Computed values

With r2SCAN+rVV10, we obtain for PtSnS3 (space group Pnma, No. 62) an average Bader volume per Pt atom of 16.0 Å^3, an average Bader volume per Sn atom of 22.0 Å^3 and an average Bader volume per S atom of 21.8 Å^3.

Calculations on NaTiCl2F2 (space group C2/c, No. 15) with r2SCAN+U yield a zz component of the Na electric-field-gradient tensor in its principal axis system of 0.78 ×10²¹ V/m², a η of the EFG at Na of 0.87, an unsigned quadrupole coupling constant (QCC) of Na of 1.95 MHz, a highest nuclear quadrupole resonance frequency of sodium of 1.09 MHz, a zz component of the Ti electric-field-gradient tensor in its principal axis system of -2.48 ×10²¹ V/m² and a η of the EFG at Ti of 0.16.

With HSE06, we obtain for RbLiMnCl4 (space group P21/m, No. 11) a computed bandgap energy of 5.65 eV.

Calculations on Ca2Rh3Al (space group R-3m, No. 166) with r2SCAN yield an elastic shear modulus of 46.3 GPa, an elastic modulus of 122 GPa, a Poisson ratio (ν) of 0.32, a ρ_calc of 6.49 g/cm3, a bulk modulus −V(∂P/∂V) of 115 GPa and a universal anisotropic index of 0.50.

Calculations on Cs2HgU2Te6 (space group C2/m, No. 12) with r2SCAN+rVV10 yield an average QTAIM charge of Cs of 0.78 e, an average QTAIM charge of Hg of 0.25 e, an average QTAIM charge of U of 1.80 e and an average QTAIM charge of Te of -0.90 e.

Calculations on TiAuGa (space group F-43m, No. 216) with r2SCAN yield a n(Ti 3d) per atom summed over filled states of 2.8, a normalized first moment of the occupied Ti 3d projected density of states about the VBM of -1.53 eV, a n(Au 5d) per atom summed over filled states of 9.4, a normalized first moment of the occupied Au 5d projected density of states about the VBM of -5.59 eV, a n(Ga 4s) per atom summed over filled states of 1.3 and a normalized first moment of the occupied Ga 4s projected density of states about the VBM of -6.29 eV.

Calculations on cubic Li3Sb with r2SCAN yield a computed minimum direct band gap of 3.00 eV and a bandgap calculated with spin–orbit coupling (SOC) of 0.91 eV. Experiment gives it a band gap of 1.25 eV (β). Experiment gives Li3Sb (Fm-3m) a smallest direct gap of 3.1 eV (film, optical).

With r2SCAN, we obtain for Ti2WZn (space group P4/mmm, No. 123) an optical absorption per unit volume of a small spherical particle in water between 400 and 700 nm of 11 μm²/μm³ and an optical absorption per unit volume of a small spherical particle in water between 700 and 1350 nm of 4.6 μm²/μm³.